We ran DFT-r2SCAN on a two-dimensional structure of 1T-TaS2 (P-3m1) (number of layers: 4) and found that its electron work function is 5.16 eV. In experiments on TaS2 (P-3m1), the work function is 5.2 eV.
We ran DFT-PBEsol on a film with its surfaces parallel to the (001) planes of NiSi (ca. 11 Å thick) and found that its density of states within about 0.2 eV of the Fermi energy is 0.371 states/eV per atom.
We ran MEAM (force field) on a (1 1 0)-oriented MnCo surface (Pm-3m) (film 7.9 angstroms in thickness) and found that its surface energy σ is 1.67 J/m².
We ran DFT-HSE06 on a two-dimensional structure of BAs (P63/mmc) (number of layers: 4) and found that its calculated band gap Eg is 0.38 eV. Experimentally, bulk BAs (zincblende, F-43m) has a band gap of 1.82 eV.
When the (100) surface of WRuO4 (P-421m) (4.8 Å film) is calculated with DFT-PBEsol, the VBM depth below vacuum is 5.12 eV.
When HfTiO4 (P21212) is calculated with DFT-HSE06, the calculated Eg^dir is 4.275 eV.
When In6PNAs2Sb2 (Cm) is calculated with DFT-PBEsol, the average volume per atom is 27.0 Å³ per atom.
When substitutional phosphorus on the carbon site (site 3 of 5) in SnSi4C5 (P3m1) (sublattice concentration 1/15) is calculated with HSEsol (remark: doubtful), the net spin magnetic moment per cell is 0.500 μ_B and the largest local magnetic moment (spin contribution) is 0.014 μ_B.
When Sb substituting for S in W2STe3 (P3m1) (1 in 4) is calculated with SevenNet-l3i5 (machine-learned potential) (remark: doubtful: it includes the strain energy of another functional's geometry), the substitutional energy is 1.67 eV.
We ran DFT-PBEsol on a neutral vacant titanium site in GeTiO4 (F-43m) (supercell size: 24 atoms, reference: pure elements) and found that its ΔEf is 16.91 eV.
When Ti3CN2 (Immm) is calculated with DFT-r2SCAN, the density of states within about 0.2 eV of the Fermi energy is 0.347 states/eV per atom.
We ran r2SCAN+D3(BJ) on a two-dimensional structure of beta-InSe (number of layers: 2) and found that its cleavage energy Ecl is 0.26 J/m².
We ran DFT-PBEsol on Mo substituting for Ti in Ti2NbCN2 (Immm) (10% Mo) and found that its density of states within about 0.4 eV of the Fermi energy is 0.370 states/eV per atom.
We ran PW91 on a (10-10)-oriented ZnAl2 surface (P-3m1) (film 9.7 angstroms in thickness) (remark: doubtful: it includes the strain energy of another functional's geometry) and found that its surface energy σ is 0.79 J/m².
We ran Tersoff (force field) on a neutral monovacancy (site 2 of 2) in 4H-Ge (supercell size: 72 atoms, reference: pure elements) and found that its ΔEf is 3.60 eV.
When La2YAlO6 (R-3) is calculated with PBE0@PBE, the calculated widest DOS gap near the Fermi level EF is 7.954 eV and the calculated E_gap (HOMO-LUMO) is 7.954 eV.
We ran PET-OMat-S (machine-learned potential) on a (11-20)-oriented Hg2SeTe surface (P3m1) (film 9.1 angstroms in thickness) and found that its surface energy σ is 0.06 J/m².
We ran DFT-r2SCAN on KLaTi2O6 (P4/mmm) and found that its calculated widest DOS gap near the Fermi level EF is 2.275 eV and its calculated E_gap (HOMO-LUMO) is 2.275 eV.
We ran DFT-r2SCAN on InAlP2 (P-4m2) and found that its average volume per atom is 23.0 Å³ per atom.
When Cd2HgS2Se (P3m1) is calculated with HSE06@PBE, the calculated band gap Eg is 0.96 eV.
When a (1 0 0)-oriented Cs2PdI6 surface (I4/mmm) (film 8.9 angstroms in thickness) is calculated with DFT-r2SCAN, the average nearest-neighbor distance is 2.971 Å, the height difference between the highest and lowest nuclei in the film is 8.158 Å and the shortest interatomic distance is 2.653 Å.
We ran DFT (LDA) on the (110) surface of rock-salt LaSe (Fm-3m) (10.6 Å film) and found that its calculated band gap Eg is 0.00 eV. In the lab, bulk LaSe (NaCl type, Fm-3m) shows a band gap of 0 eV (a metal, no gap).
We ran optB88-vdW on substitutional antimony on the silicon site (next to 1 Co and 3 Ni) in CoNi3Si8 (Pmmm) (sublattice concentration 1/16) and found that its density of states within about 0.4 eV of the Fermi energy is 0.270 states/eV per atom.
When a two-dimensional structure of HfSnTe3S (Pm) (number of layers: 2) is calculated with r2SCAN+rVV10 (remark: doubtful), the electron work function is 5.51 eV.